PBEsol+DMFT run on CoFe5Ga2 (space group Pbam) finished: largest local d moment surviving at long times in the paramagnet = 1.762 μ_B, maximum instantaneous local moment of a d shell = 2.305 μ_B
GGA-PBEsol run on CuIn6Sb2 (space group P-62m), P-62m order with 42% unlike pairs finished: volume per atom = 25 Å^3/atom
GGA-PBEsol run on ordered AuIn0.5Ga0.5Te2 (space group I-42m) finished: formation enthalpy = -0.2 eV atom⁻¹
MACE-MPA-0 (machine-learned potential) run on CaCoFeGeSi (space group P4mm) finished: volume per atom = 16 Å^3/atom
WC run on Mn3Pt (space group Pm-3n) (remark: not the ground state) finished: density of states within about 0.2 eV of the Fermi energy = 1.417 states/eV per atom, spin polarisation near the Fermi level = 6.55 %, largest atomic spin magnetic moment = 0.507 μ_B [measured: Mn3Pt (phase not stated): ordered moment = 3 μB (for Mn, 77 K, atomically ordered)]
optB88-vdW run on ordered Sn4BiAs0.5P1.5 (space group Pm) finished: theoretical bandgap = 0.0 eV
GGA-PBEsol run on In3Nb4 (space group I4/mmm), on the lattice of Nb4Al3 finished: density of states within about 0.2 eV of the Fermi energy = 0.715 states/eV per atom
GGA-PBEsol run on NiAs-type SV finished: volume per atom = 13 Å^3/atom [measured: volume = 14.21 Å³/atom (diffraction)]
HSE run on Ag2Sc3 (space group I4/mmm) finished: theoretical bandgap = 0.0 eV
PET-OMat-S+D3(BJ) (machine-learned potential) run on ordered Sn0.75Ge0.25O2 (space group Pmmm), -1% biaxial strain in the (010) plane finished: E(ε) − E(0) = 3.595 meV/atom, average in-plane normal stress (+ tensile, − compressive) = -5.021 GPa
HSE run on PbSSeZn (space group R3m), at 0.5 GPa finished: theoretical direct band gap = 1.651 eV
GGA-PBEsol run on Cu6Ir (space group R-3m) finished: volume per atom = 12 Å^3/atom